DFT results

Ta2NbV3N6 [P-6] by PBEsol => crystallographic density Dx 9.269 g/cm3, nearest-neighbor distance averaged over all atoms 1.973 Å, a 5.042 Å, length of lattice vector c 5.628 Å, mean nearest-neighbour (NN) distance of tantalum for a coordination number of 6 2.131 Å, mean nearest-neighbour (NN) distance of niobium for a coordination number of 6 2.120 Å
SnZrSrBaO₆ [F4̄3m] by PBEsol => crystallographic density Dx 6.261 g/cm3, nearest-neighbor distance averaged over all atoms 2.231 Å, a 8.258 Å, mean nearest-neighbour (NN) distance of barium for a coordination number of 12 2.920 Å, mean nearest-neighbour (NN) distance of strontium for a coordination number of 12 2.920 Å
Ge₉SnSi₂ [Cm] by LDA => crystallographic density Dx 5.089 g/cm3, nearest-neighbor distance averaged over all atoms 2.414 Å, a 6.919 Å, cell length b 11.99 Å, length of lattice vector c 6.913 Å, conventional unit-cell parameter β 109.5 degrees
GaCsTeS [Cc] by PBE => crystallographic density Dx 3.859 g/cm3, nearest-neighbor distance averaged over all atoms 2.709 Å, a 8.788 Å, cell length b 12.46 Å, length of lattice vector c 6.418 Å, conventional unit-cell parameter β 117.5 degrees
CdZnBeTe₃ [Cc] by PBEsol => crystallographic density Dx 5.710 g/cm3, nearest-neighbor distance averaged over all atoms 2.526 Å, a 7.424 Å, cell length b 12.81 Å, length of lattice vector c 7.409 Å, conventional unit-cell parameter β 109.9 degrees
ZrHf₂S₄Se₂ [Cm] by PBE+D3(BJ) => crystallographic density Dx 5.988 g/cm3, nearest-neighbor distance averaged over all atoms 2.565 Å, a 13.36 Å, cell length b 3.655 Å, length of lattice vector c 8.625 Å, conventional unit-cell parameter β 104.7 degrees
Al₃As₂PO₁₂ [C2] by PBEsol => crystallographic density Dx 3.067 g/cm3, nearest-neighbor distance averaged over all atoms 1.666 Å, a 8.644 Å, cell length b 5.063 Å, length of lattice vector c 11.23 Å, conventional unit-cell parameter β 90.34 degrees
Ir₆CrMnSi₈ [R3] by PBEsol => crystallographic density Dx 11.89 g/cm3, nearest-neighbor distance averaged over all atoms 2.380 Å, a 6.672 Å, length of lattice vector c 16.14 Å, mean nearest-neighbour (NN) distance of chromium for a coordination number of 13 2.677 Å, mean nearest-neighbour (NN) distance of manganese for a coordination number of 13 2.666 Å
GaInNAs [Pmm2] by PBEsol => crystallographic density Dx 6.123 g/cm3, nearest-neighbor distance averaged over all atoms 2.157 Å, mean nearest-neighbour (NN) distance of gallium for a coordination number of 2 1.982 Å, mean nearest-neighbour (NN) distance of indium for a coordination number of 2 2.224 Å
ST12 silicon by r2SCAN => crystallographic density Dx 2.539 g/cm3, nearest-neighbor distance averaged over all atoms 2.370 Å, a 5.669 Å, length of lattice vector c 6.857 Å, mean nearest-neighbour (NN) distance of silicon for a coordination number of 4 2.377 Å [lab value: Si (P43212): a = 5.69, c = 6.77 Å (nanostructure, selected-area electron diffraction); Si (phase not stated): density 2.332 g/cm³ (single crystal, 77.2 K)]
chalcopyrite magnesium germanium phosphide by PBEsol => crystallographic density Dx 3.012 g/cm3, nearest-neighbor distance averaged over all atoms 2.380 Å, a 5.766 Å, length of lattice vector c 10.54 Å, mean nearest-neighbour (NN) distance of magnesium for a coordination number of 4 2.534 Å [lab value: MgGeP2 (sphalerite, F-43m): density 2.92 g/cm³ (298 K, X-ray)]
CaCu5-type Co₅La by PBEsol => crystallographic density Dx 8.726 g/cm3, nearest-neighbor distance averaged over all atoms 2.494 Å, a 4.926 Å, length of lattice vector c 3.925 Å, mean nearest-neighbour (NN) distance of cobalt for a coordination number of 6 2.432 Å [lab value: density 7.983 g/cm³ (CaCu5 type, X-ray density), a = 5.109, c = 3.967 Å (293 K, time-of-flight neutron powder diffraction)]
BiSb₃STe₅ [Cm] by PBE+D3(BJ) => crystallographic density Dx 6.780 g/cm3, nearest-neighbor distance averaged over all atoms 2.989 Å, mean nearest-neighbour (NN) distance of sulfur for a coordination number of 6 2.912 Å
Sn₃Si₂GeC₆ [Cm] by PBE => crystallographic density Dx 5.635 g/cm3, nearest-neighbor distance averaged over all atoms 1.975 Å, a 5.849 Å, cell length b 10.13 Å, length of lattice vector c 5.872 Å, conventional unit-cell parameter β 109.4 degrees
OsRu₃ [Imm2] by PBE => crystallographic density Dx 14.75 g/cm3, nearest-neighbor distance averaged over all atoms 2.662 Å, a 2.729 Å, cell length b 8.611 Å, length of lattice vector c 4.728 Å, mean nearest-neighbour (NN) distance of osmium for a coordination number of 12 2.698 Å
Ru₂PbSrO₆ [I4̄2m] by PBEsol => crystallographic density Dx 8.222 g/cm3, nearest-neighbor distance averaged over all atoms 2.089 Å, a 5.495 Å, length of lattice vector c 7.932 Å, mean nearest-neighbour (NN) distance of strontium for a coordination number of 12 2.776 Å, mean nearest-neighbour (NN) distance of lead for a coordination number of 12 2.775 Å
MgCa₃F₈ [Pm3̄m] by PBEsol => crystallographic density Dx 3.306 g/cm3, nearest-neighbor distance averaged over all atoms 2.244 Å, a 5.301 Å, mean nearest-neighbour (NN) distance of calcium for a coordination number of 8 2.322 Å, mean nearest-neighbour (NN) distance of magnesium for a coordination number of 8 2.218 Å
SnHfTeS₃ [Pm] by r²SCAN+D3(BJ) => crystallographic density Dx 5.595 g/cm3, nearest-neighbor distance averaged over all atoms 2.600 Å, a 6.337 Å, cell length b 3.650 Å, length of lattice vector c 6.687 Å, conventional unit-cell parameter β 90.61 degrees
CdZnMg₆O₈ [Cm] by PBEsol => crystallographic density Dx 3.788 g/cm3, nearest-neighbor distance averaged over all atoms 1.982 Å, a 10.39 Å, cell length b 6.634 Å, length of lattice vector c 7.735 Å, conventional unit-cell parameter β 132.0 degrees
YSc2Al3N6 [P2/m] by PBEsol => crystallographic density Dx 4.415 g/cm3, nearest-neighbor distance averaged over all atoms 2.056 Å, a 5.478 Å, cell length b 3.082 Å, length of lattice vector c 7.661 Å, conventional unit-cell parameter β 90.95 degrees
SnHf₂GeO₈ [Immm] by PBE => crystallographic density Dx 7.825 g/cm3, nearest-neighbor distance averaged over all atoms 1.995 Å, a 6.298 Å, cell length b 6.728 Å, length of lattice vector c 6.774 Å, mean nearest-neighbour (NN) distance of tin for a coordination number of 6 2.094 Å
BiFe₂V₂Sb [P4̄m2] by r2SCAN => crystallographic density Dx 9.166 g/cm3, nearest-neighbor distance averaged over all atoms 2.513 Å, mean nearest-neighbour (NN) distance of antimony for a coordination number of 4 2.498 Å, mean nearest-neighbour (NN) distance of bismuth for a coordination number of 4 2.543 Å
MgCaF₄ [P4/mmm] by PBEsol => crystallographic density Dx 3.332 g/cm3, nearest-neighbor distance averaged over all atoms 2.216 Å, mean nearest-neighbour (NN) distance of calcium for a coordination number of 8 2.299 Å, mean nearest-neighbour (NN) distance of magnesium for a coordination number of 8 2.199 Å
Hf₂SnO₆ [C222] by PBEsol => crystallographic density Dx 4.383 g/cm3, nearest-neighbor distance averaged over all atoms 1.931 Å, a 6.080 Å, cell length b 10.63 Å, length of lattice vector c 6.703 Å, mean nearest-neighbour (NN) distance of hafnium for a coordination number of 4 1.931 Å
NiPd3 [Pm-3m] by PBEsol => crystallographic density Dx 11.52 g/cm3, nearest-neighbor distance averaged over all atoms 2.680 Å, a 3.791 Å, mean nearest-neighbour (NN) distance of nickel for a coordination number of 12 2.680 Å, mean nearest-neighbour (NN) distance of palladium for a coordination number of 12 2.680 Å
Sn3Ge5 [P-43m] by PBE => crystallographic density Dx 5.247 g/cm3, nearest-neighbor distance averaged over all atoms 2.597 Å, a 6.106 Å, mean nearest-neighbour (NN) distance of tin for a coordination number of 4 2.677 Å, mean nearest-neighbour (NN) distance of germanium for a coordination number of 4 2.626 Å
CdLi₄Na₂Cl₈ [I4/mmm] by PBE => crystallographic density Dx 2.473 g/cm3, nearest-neighbor distance averaged over all atoms 2.673 Å, a 7.643 Å, length of lattice vector c 10.80 Å, mean nearest-neighbour (NN) distance of sodium for a coordination number of 6 2.702 Å, mean nearest-neighbour (NN) distance of lithium for a coordination number of 6 2.702 Å
NbTaHfSr₃O₉ [Amm2] by r2SCAN => crystallographic density Dx 7.099 g/cm3, nearest-neighbor distance averaged over all atoms 2.182 Å, a 4.053 Å, cell length b 5.753 Å, length of lattice vector c 17.24 Å, mean nearest-neighbour (NN) distance of niobium for a coordination number of 6 2.037 Å
V2MnGaO6 [R3] by PBEsol => crystallographic density Dx 5.390 g/cm3, nearest-neighbor distance averaged over all atoms 1.934 Å, a 5.048 Å, length of lattice vector c 13.51 Å, mean nearest-neighbour (NN) distance of manganese for a coordination number of 6 2.087 Å, mean nearest-neighbour (NN) distance of gallium for a coordination number of 6 2.015 Å
In2Ga2BAlAs6 [Cm] by PBEsol => crystallographic density Dx 5.235 g/cm3, nearest-neighbor distance averaged over all atoms 2.359 Å, a 13.17 Å, cell length b 3.972 Å, length of lattice vector c 11.48 Å, conventional unit-cell parameter β 115.3 degrees
TaPO₅ [P4/nmm] by PBE => crystallographic density Dx 5.633 g/cm3, nearest-neighbor distance averaged over all atoms 1.620 Å, a 6.514 Å, length of lattice vector c 4.056 Å, mean Ta NN distance 1.816 Å
Ag₆CuLiO₄ [I222] by PBE => crystallographic density Dx 7.301 g/cm3, nearest-neighbor distance averaged over all atoms 2.101 Å, a 5.843 Å, cell length b 6.234 Å, length of lattice vector c 9.761 Å, mean nearest-neighbour (NN) distance of lithium for a coordination number of 4 2.029 Å